Calculated properties

half-Heusler PtSbY by B3LYP → computed band gap 0.69 eV [expt.: band gap = 0.16 eV (high-temperature resistivity)]
SrSeO4 in P21/c by HSEsol → computed band gap 6.13 eV
SrMgF4 in P21, on the r2SCAN structure by DD-r2SCANH with spin-orbit coupling → computed band gap 12.75 eV
Hg3Te4Tl2 in C2/c, monoclinic, lattice parameters and atomic positions from r2SCAN+rVV10 by LC-ωPBE → computed band gap 5.46 eV [expt.: optical gap = 0.9 eV (at an unstated temperature)]
skutterudite EuOs4Sb12 by r2SCAN0 → computed band gap 0.84 eV
CsBi3Se5 in Pnma by r2SCAN0 → computed band gap 2.24 eV
Na2O4W in Fd-3m, cubic by r2SCAN, corrected for spin-orbit coupling → computed band gap 5.68 eV
zircon-type YAsO4 in I41/amd, on the r2SCAN structure by mTASK → computed band gap 6.47 eV
CuGa3K2Se6 in C2/c, monoclinic, lattice parameters and atomic positions from r2SCAN+rVV10 by r2SCANh → computed band gap 2.34 eV
cubic BaF2 in Fm-3m, on the r2SCAN structure by G0W0@r2SCAN → computed band gap 10.45 eV [expt.: band gap = 10.5 eV]
tetragonal P2Zn3, geometry: r2SCAN by r2SCAN0 → computed band gap 2.05 eV [expt.: band gap = 1.5 eV (300 K, direct)]
α-Li3N, geometry: r2SCAN by QSGW → computed band gap 3.46 eV [expt.: band gap = 2.2 eV (300 K)]